orthorhombic Mo5 Ta1 Ti1 in Fmm2 / r²SCAN+SOC / calculated band gap 0.00 eV
monoclinic B4 Ta1 V3 in Cm, Cm atomic arrangement / DFT-PBEsol / cell volume per atom 9.5 Å^3/atom
orthorhombic C1 O2 in Pbcn / MACE-MPA-0+D3(BJ) (machine-learned potential) / cell volume per atom 17.5 Å^3/atom [expt.: C1 O2 (Pa-3): volume = 14.82 Å³/atom (150 K, diffraction)]
cubic Ca1 Mg1 in Pm-3m / DFT-r2SCAN / elastic stiffness coefficient c44 28.18 GPa / Voigt-Reuss-Hill Poisson ratio ν_VRH 0.257 / isotropic aggregate V_P 5.250 km/s / polycrystalline transverse sound velocity 3.004 km/s / Debye temperature (elastic) 315.2 K
NpBi in Fm-3m / WC / net spin moment 1.99 μ_B/atom
rhombohedral C1 Cs1 N1 in R3m / DFT (LDA) / cell volume per atom 22.3 Å^3/atom
trigonal Pb2 S5 Se3 W2 in P3m1 / rev-vdW-DF2 / DOS near E_F (about ±0.4 eV) 0.522 states/eV per atom
trigonal C6 Fe1 P6 Si2 in P-31m / r²SCAN+rVV10 / wavenumber of the lowest-lying optical phonon at the Brillouin zone centre (negative if imaginary) 39.19 cm^-1
Hg2Zn3S2Te3 in R3m / MACE-MPA-0 (machine-learned potential) / elastic stiffness coefficient c44 14.51 GPa / Voigt-Reuss-Hill Poisson ratio ν_VRH 0.333 / isotropic aggregate V_P 3.272 km/s / polycrystalline transverse sound velocity 1.638 km/s / Debye temperature (elastic) 178.8 K
ilmenite-type NiTiO3, -1% [0001] uniaxial strain / DFT-PBEsol / cell volume per atom 9.8 Å^3/atom [expt.: unstrained NiTiO3 (R-3): volume = 10.08 Å³/atom (diffraction)]
CoPd4Ni2Au in P4mm / MACE-MPA-0 (machine-learned potential) / wavenumber of the lowest-lying optical phonon at the Brillouin zone centre (negative if imaginary) 55.58 cm^-1
monoclinic Cd1 Li4 N2 in C2/m, under biaxial strain of +1.2% in the (0001) plane / MN15-L / median optical transition energy 3.884 eV
pyrochlore Bi2Sn2O7 in Fd-3m / DFT-HSE06 / strong-absorption edge at α = 10 × 10⁴ cm⁻¹ 4.724 eV / R(589 nm) 15.31 % / RI at 589 nm 2.286 / extinction coefficient κ (λ = 589 nm) 0.000 / RI at 193 nm 2.755 / extinction coefficient κ (λ = 193 nm) 1.427
monoclinic C5H10N2O6 in P2_1 / HSE06+D3(BJ) / calculated direct gap E_g,dir 6.609 eV
tetragonal Hg3 S2 Se1 in I-4m2 / DFT-HSE06 / calculated band gap 0.18 eV
Fe2PtPdNi4 in P4/mmm / DFT-PBEsol / DOS near E_F (about ±0.2 eV) 0.807 states/eV per atom / degree of spin polarisation around E_F -60.33 % / largest on-site spin moment 3.014 μ_B / E_MAE (easy axis > 0) 0.032 meV per atom / magneto-crystalline anisotropy energy (MAE) per volume (positive values favour an easy axis) 0.426 MJ/m³ / atomic orbital magnetic moment (most magnetic element) 0.066 μ_B
Mo2S3Te, sheet / DFT-PBEsol (remark: doubtful) / orientationally averaged effective hole mass (harmonic average) 7.552 mₑ
A15 Nb3Te / r²SCAN+rVV10 / calculated band gap 0.00 eV [expt.: band gap = 0 eV (A15, a metal, no gap)]
V4CoNi3Si4 in Pmm2, at 6 GPa / SevenNet-0 (machine-learned potential) / cell volume per atom 13.3 Å^3/atom
rhombohedral Cr1 Cs1 Te2 in R3m, under biaxial strain of -0.5% in the (0001) plane / DFT-PBEsol / orientationally averaged effective hole mass (harmonic average) 0.512 mₑ / largest on-site spin moment 3.066 μ_B / E_MAE (easy axis > 0) 0.073 meV per atom / magneto-crystalline anisotropy energy (MAE) per volume (positive values favour an easy axis) 0.381 MJ/m³ / atomic orbital magnetic moment (most magnetic element) 0.038 μ_B / strain energy 0.379 meV per atom
tetragonal Al1 Ga6 Mg1 in P4/mmm, under 10 GPa pressure / PET-OMat-S (machine-learned potential) / cell volume per atom 16.0 Å^3/atom
orthorhombic Cd5 Se4 Te1 in Immm / PET-OMat-S (machine-learned potential) / cell volume per atom 24.8 Å^3/atom
TiTa2WS8 in P2/m / BEEF-vdW / cell volume per atom 20.7 Å^3/atom
monoclinic As2 Ba1 Ge1 Sr1 in P2_1, under biaxial strain of +0.75% in the (001) plane / DFT-r2SCAN / longest center-to-vertex distance in the Ba coordination polyhedron 3.820 angstrom / strain perpendicular to the (001) plane -0.332 %
Ba3IrO6 in C2/m, +2.4% biaxial strain in the (010) plane, other dimensions held / DFT-r2SCAN (remark: doubtful: two programs disagree under PBEsol) / net spin moment 0.30 μ_B/atom
β-Sn in I4_1/amd, +4.5% [110]/[001] shear strain / optB86b-vdW / calculated band gap 0.00 eV [expt.: unstrained Sn (I41/amd): band gap = 0 eV (a metal, no gap)]
defect chalcopyrite CdAl2Se4 in I-4, +1.6% biaxial strain in the (001) plane / DFT-r2SCAN (remark: doubtful) / orientationally averaged effective hole mass (harmonic average) 1.270 mₑ
tetragonal Fe1 Ga2 Ti2 in P4/mbm, (001) biaxial strain, ε_∥ = +3%, ε_⊥ = 0 / OFR2 / calculated band gap 0.00 eV
orthorhombic Co3 Cu6 Ti1 Zr2 in Fmmm / DFT-HSE06 / calculated band gap 0.00 eV
ilmenite-type MgGeO3 in R-3, -1.5% uniaxial strain along [1-100] / optPBE-vdW / strain energy 2.144 meV per atom / uniaxial stress (tension positive) -4.259 GPa
FePt4Zn in P4/mmm / DFT-PBEsol / net spin moment 0.59 μ_B/atom
Sn4STe3 in R3m / MACE-MPA-0 (machine-learned potential) / elastic stiffness coefficient c44 23.13 GPa / Voigt-Reuss-Hill Poisson ratio ν_VRH 0.283 / isotropic aggregate V_P 2.860 km/s / polycrystalline transverse sound velocity 1.575 km/s / Debye temperature (elastic) 164.1 K